Q: What does B3PW91 give for In2GaSb3 [#156] (remark: doubtful: the step to a band edge, which was taken from another method's bands, may not hold here)?
A: The theoretical smallest direct gap is 0.528 eV.

Task: estimate the GW (G₀W₀@PBEsol) result for Mg2AsI [#160] (uniaxial [11-20] strain of -3%).
Answer: theoretical smallest direct gap 1.454 eV

Task: estimate the PBE0@PBE result for YAl5N6 [P-3m1].
Answer: theoretical smallest direct gap 3.205 eV

Task: estimate the HSE06@PBE result for SrSnS3 [#160] (under 3 GPa pressure).
Answer: theoretical smallest direct gap 1.213 eV

Task: estimate the TPSS result for cubic LaGaO3.
Answer: theoretical smallest direct gap 3.663 eV
In experiments on LaGaO3 (orthorhombic perovskite, Pnma), the band gap is 4.4 eV.

Q: What does HSE03 give for AuCu2Cl3 [#156]?
A: The theoretical smallest direct gap is 1.164 eV.

Task: estimate the PBEsol+D3 result for CdZn3S2Se2 [#35] (biaxially strained by +1.6% in the (100) plane).
Answer: theoretical smallest direct gap 1.262 eV

Q: What does HSE06 give for Pb3SnTi2O9 [Cmmm]?
A: The theoretical smallest direct gap is 3.624 eV.

Q: What does PBE+D3(BJ) give for SiGeN2F2 [#65] (under 1.5 GPa pressure) (remark: doubtful)?
A: The theoretical smallest direct gap is 1.691 eV.

Task: estimate the B3LYP result for SrTiO3 [#160].
Answer: theoretical smallest direct gap 4.295 eV
In experiments on SrTiO3 (cubic perovskite, Pm-3m), the smallest direct gap is 3.75 eV.

Q: What does revPBE give for a sheet of WS2 (-2% biaxial strain in its plane)?
A: The theoretical smallest direct gap is 2.051 eV.

Task: estimate the r²SCAN+D4 result for CdPSe3 [#148] (biaxially strained by +1% in the (0001) plane).
Answer: theoretical smallest direct gap 1.876 eV

Q: What does HSE06@PBE give for cubic SrHfO3 [#221]?
A: The theoretical smallest direct gap is 5.855 eV.
As measured, SrHfO3 (Pnma) has a band gap of 6.1 eV (film, spectroscopic ellipsometry).

Task: estimate the LDA result for MgCdAl4O8 [#216].
Answer: theoretical smallest direct gap 3.523 eV

Task: estimate the PBEsol result for CdZn2O3 [#186] (uniaxial [0001] strain of +0.8%) (remark: doubtful: the gap is so narrow that the bands may be crossed or inverted).
Answer: theoretical smallest direct gap 0.066 eV

Q: What does HSE06@PBE give for Ba2PCl [R-3m] (+1.6% uniaxial strain along [11-20], other dimensions held)?
A: The theoretical smallest direct gap is 1.853 eV.

Task: estimate the PBE result for Mg3Zn5Se8 [#6].
Answer: theoretical smallest direct gap 1.693 eV

Task: estimate the RPBE result for TiRuO3 [#161].
Answer: theoretical smallest direct gap 0.504 eV

Task: estimate the r2SCAN result for CdZnO2 [#156] (biaxially strained by +3% in the (0001) plane).
Answer: theoretical smallest direct gap 0.330 eV

Task: estimate the HSE06+D3(BJ) result for HfZrTi2O8 [#6] (uniaxial [010] strain of -0.75%).
Answer: theoretical smallest direct gap 4.806 eV

Q: What does HSE03 give for InAlO3 [#155]?
A: The theoretical smallest direct gap is 4.329 eV.

Task: estimate the HSE06@PBE result for B2AsSb [#156].
Answer: theoretical smallest direct gap 1.686 eV

Q: What does RPBE+D3 give for K4Cl3Br [#166] (+3% biaxial (0001) strain at constant perpendicular cell length)?
A: The theoretical smallest direct gap is 4.911 eV.

Q: What does LDA give for InGa3Se3S [#156] (biaxially strained by +2.4% in the (0001) plane) (remark: doubtful: the gap is so narrow that the bands may be crossed or inverted)?
A: The theoretical smallest direct gap is 0.102 eV.